First-principles data

AM05 gives CaSF (C2/m) a cell volume per atom of 18 Å³/atom.
r²SCAN gives AgH2OCl (Pmma) (-2% biaxial strain in the (001) plane) a cell volume per atom of 14 Å³/atom.
LDA predicts that HfSn2S2Se4 (P3m1, trigonal) has a cell volume per atom of 23 Å³/atom.
r²SCAN predicts that Sn6GeSi3 (R3m, rhombohedral) has a cell volume per atom of 29 Å³/atom.
GGA-PBEsol predicts that Lu2C (P-3m1, trigonal) has a cell volume per atom of 20 Å³/atom.
optPBE-vdW gives MnP-type PdGe (Pnma) (at 2.5 GPa) a cell volume per atom of 16 Å³/atom. When PdGe (Pnma) at ambient pressure is measured, the volume is 15.75 Å³/atom (diffraction).
PET-OMat-S (machine-learned potential) gives Tl2Ga2S3Te (Pm, monoclinic) (remark: doubtful: it relaxed to a cell whose proportions differ from the given one's by over 8%) a cell volume per atom of 28 Å³/atom.
r²SCAN gives InAl2Ga2Sb5 (Cm, monoclinic) (Cm configuration) a cell volume per atom of 30 Å³/atom.
SevenNet-0+D3(BJ) (machine-learned potential) gives C5H5NO3 (Pnma) (at 2 GPa) a cell volume per atom of 9 Å³/atom. Experiment gives C5H5NO3 (Pnma) at ambient pressure a volume of 10.29 Å³/atom (293 K, diffraction).
SevenNet-l3i5 (machine-learned potential) predicts that AgBiOSe (P4/nmm, tetragonal) has a cell volume per atom of 20 Å³/atom.
HSE06+D3 gives Hf2ZrSn2Se10 (P-3m1, trigonal) a cell volume per atom of 26 Å³/atom.
MACE-MPA-0 (machine-learned potential) predicts that Ru3RhCo6 (P3m1, trigonal) has a cell volume per atom of 12 Å³/atom.
LDA gives carbon diselenide (CSe2) (Pa-3, cubic) (under 0.5 GPa pressure) a cell volume per atom of 25 Å³/atom.
PBEsol+D3 predicts that GeCl2Br2 (C2/c, monoclinic) (under 6 GPa pressure) has a cell volume per atom of 23 Å³/atom.
GGA-PBEsol gives CoCuIn (I4mm, tetragonal) (under 4 GPa pressure) a cell volume per atom of 13 Å³/atom.
PET-MAD-S 1.6 (machine-learned potential) predicts that Ag5HF4 (R-3m, rhombohedral) has a cell volume per atom of 13 Å³/atom.